According to HSEsol, a (101)-oriented surface of YAuBi<sub>2</sub> (space group P4/nmm) (film thickness 8.3 Å) has a calculated VBM–CBM gap of 0.00 eV. According to vdW-DF2, rhombohedral BeHgZn2S4 (space group R3m, #160) has a calculated VBM–CBM gap of 0.94 eV. According to HSE06, a (10-11)-oriented surface of magnesium metagermanate ilmenite (film thickness 8.2 Å) has a calculated VBM–CBM gap of 4.17 eV. When bulk MgGeO3 (Pbca) is measured, the optical gap is 5.68 eV (polycrystal, 295 K, diffuse reflectance). According to rVV10, Ti<sub>2</sub>Sn<sub>3</sub>Se<sub>10</sub> (space group C2/m) has a calculated VBM–CBM gap of 0.00 eV. According to vdW-DF3-opt1, a (010)-oriented surface of LaY<sub>2</sub>Ni<sub>4</sub>Zn<sub>2</sub> (space group C2/m) (film thickness 6.2 Å) has a calculated VBM–CBM gap of 0.00 eV. At the PBEsol level, Nb<sub>7</sub>Mn<sub>6</sub> (space group R-3m) shows a calculated VBM–CBM gap of 0.00 eV. According to rVV10, a 2D form of CrGaSe<sub>3</sub> (space group P2<sub>1</sub>/m) (1 monolayer) has a calculated VBM–CBM gap of 0.61 eV. At the HISS level, a (010)-oriented surface of Mg<sub>3</sub>S<sub>2</sub>Se (space group Cc) (film thickness 6.1 Å) shows a calculated VBM–CBM gap of 4.18 eV. At the HSE06 level, AlInO2 (space group I4mm) shows a calculated VBM–CBM gap of 3.39 eV. At the HSE12s level, a (100)-oriented surface of V<sub>7</sub>Co (space group I4/mmm) (film thickness 4.1 Å) shows a calculated VBM–CBM gap of 0.00 eV. At the BEEF-vdW level, Sc2Ni3SnGe (space group Pm) shows a calculated VBM–CBM gap of 0.00 eV. At the r2SCAN+SOC level, TaV<sub>4</sub>Ga<sub>3</sub> (space group Immm) shows a calculated VBM–CBM gap of 0.00 eV. At the BEEF-vdW level, the (11-20) surface of Cd3Zn2Se2Te3 (space group R3m) (8.7 Å film) shows a calculated VBM–CBM gap of 1.42 eV. At the HSE06 level, a (100)-oriented surface of CoGa<sub>2</sub>Al<sub>6</sub> (space group Immm) (film thickness 8.2 Å) shows a calculated VBM–CBM gap of 0.00 eV. At the vdW-DF-cx level, the (110) surface of ScNiSn (space group F-43m) (8.6 Å film) shows a calculated VBM–CBM gap of 0.00 eV. According to mBEEF, the (101) surface of Ca4PtAu (space group P4/mmm) (16.2 Å film) has a calculated VBM–CBM gap of 0.00 eV. At the HSE06 level, a (10-10)-oriented surface of LuPtSn (space group P-62m) (film thickness 12.8 Å) shows a calculated VBM–CBM gap of 0.00 eV. According to r2SCAN, a (001)-oriented surface of LaPd<sub>4</sub>Sn<sub>2</sub> (space group P4<sub>2</sub>/mnm) (film thickness 10.6 Å) has a calculated VBM–CBM gap of 0.00 eV. According to evGW0@PBEsol, indium(III) bromide (space group C2/m) has a calculated VBM–CBM gap of 4.61 eV. According to HISS+SOC, a (11-20)-oriented surface of ordered Ga<sub>0.75</sub>Al<sub>0.25</sub>P<sub>0.25</sub>As<sub>0.75</sub> (space group P3m1) (film thickness 7.9 Å) has a calculated VBM–CBM gap of 2.34 eV. At the HSE06 level, the (010) surface of Nb5Ge (space group Cmmm) (13.5 Å film) shows a calculated VBM–CBM gap of 0.00 eV. According to HSE06+D3(BJ), a 2D form of TaMoS<sub>4</sub> (space group Pc) (1 monolayer) has a calculated VBM–CBM gap of 0.00 eV. At the r2SCAN+D3(BJ) level, a 2D form of copper sulfate (space group P2<sub>1</sub>/m) (2-layer slab) (remark: not the ground state) shows a calculated VBM–CBM gap of 1.15 eV. According to HSE03, a (101)-oriented surface of tetragonal tungsten trioxide (space group P4/ncc) (film thickness 6.6 Å) has a calculated VBM–CBM gap of 3.36 eV. In the lab, bulk WO3 (monoclinic, P21/c) shows a band gap of 2.8 eV.